1. Heusler TiCu2Al: r2SCAN meta-GGA lattice constant a 5.984 Å, density 6.260 g/cm³, mean distance to the nearest neighbour 2.591 Å [observed: a = 6.024 Å]
2. tetragonal LaAuGa2Al4 (space group P4/mmm): DFT (PBEsol) energy of formation -0.5 eV per atom
3. rhombohedral Al6PAs5 (space group R3): HSE06 hybrid DFT lattice constant a 6.894 Å, lattice constant c 19.63 Å, density 3.500 g/cm³, mean distance to the nearest neighbour 2.422 Å
4. tetragonal Nb3WFe2 (space group P4/mmm), spins antiparallel between neighbouring (110) planes: vdW-DF-cx (remark: doubtful: it includes the strain energy of another functional's geometry) energy relative to the ferromagnetic start 30.94 meV per Fe atom
5. monoclinic C4H4O2 (space group P21), biaxially strained by +2% in the (001) plane: HSE06+D3 calculated band gap 5.0 eV
6. tetragonal HfTi3N2 (space group P4mm): HSE06 hybrid DFT energy of formation -1.3 eV per atom
7. HfSTe (space group Aem2), +2.25% shear strain between [001] and [010]: rev-vdW-DF2 density of states within about 0.2 eV of the Fermi level 0.253 states/eV per atom, energy relative to the unstrained cell 1.721 meV/atom, shear stress 0.867 GPa
8. monoclinic Sm2NiZnO6 (space group C2/m): PET-OMat-S (machine-learned potential) lowest optical phonon at the zone centre (negative if imaginary) 91.97 cm⁻¹
9. monoclinic Cu2SnTe3 (space group Cc), P1 site ordering: r2SCAN meta-GGA volume 29 Å³ per atom
10. tetragonal Sc2ZrTiCo4 (space group P4/mmm), biaxially strained by +1.2% in the (100) plane: r2SCAN meta-GGA (remark: doubtful) lattice constant c 6.327 Å, density 6.258 g/cm³, mean distance to the nearest neighbour 2.680 Å, shortest distance from Ti to its first shell of neighbours 2.659 Å, longest distance from Ti to its first shell of neighbours 2.700 Å, strain normal to the (100) plane -0.774 %
11. orthorhombic PF3 (space group Ama2): evGW0@PBEsol calculated smallest direct gap 10.71 eV
12. Hf3Zr3Ge2Si (space group P-62m): BEEF-vdW volume 20 Å³ per atom